| crystal | space group | case | functional | remark | static ε_r | experimental value |
|---|---|---|---|---|---|---|
| LiO4Cl | I-42m | - | DFT (LDA) | - | 5.5 | - |
| disilicon dinitride oxide | Cmc2_1 | +2.25% shear strain between [001] and [100] | DFT-r2SCAN | - | 5.9 | unstrained Si2N2O (Cmc21): static permittivity = 4.8 (ceramic, at 10 GHz) |
| CaSc2SnO6 | R3 | on the lattice of CaY2SnO6 | r2SCAN+D3(BJ) | - | 21.4 | - |
| Li2HfBr2I4 | C2/m | - | DFT-PBEsol | - | 10.9 | - |
| 3R-silver aluminium oxide | - | - | DFT-r2SCAN | - | 10.0 | - |
| Ba2ScAsO6 | Fm-3m | - | DFT-PBEsol | - | 24.1 | - |
| Rb6OTe2 | Fm-3m | - | DFT-PBEsol | - | 10.0 | - |
| half-Heusler TiPtGe | F-43m | +1.5% biaxial strain in the (110) plane | DFT-PBEsol | - | 24.7 | - |
| Ba2LaNbO6 | C2/m | +1% uniaxial strain along [010] | r2SCAN+D3(BJ) | - | 47.8 | unstrained Ba2LaNbO6 (C2/m): static permittivity = 45 (Hakki-Coleman resonator) |
| Mg2CdZnS4 | P-42m | - | DFT-PBEsol | - | 7.9 | - |
| Be2Cd3STe4 | Imm2 | at 6 GPa | DFT-PBEsol | doubtful | 10.7 | - |
| Sr2RuH6 | Fm-3m | +1% biaxial strain in the (001) plane | r2SCAN+D3(BJ)-ATM | - | 9.9 | - |
| Ag2GaBSSe3 | P1 | - | r2SCAN+D3(BJ)-ATM | - | 10.3 | - |
| RbScC2O6 | R-3 | - | DFT-r2SCAN | - | 7.8 | - |
| scheelite-type scandium orthovanadate | - | -1.5% biaxial strain in the (001) plane | DFT-r2SCAN | - | 20.3 | - |
| ScBiS3 | R3c | - | DFT-PBEsol | - | 35.0 | - |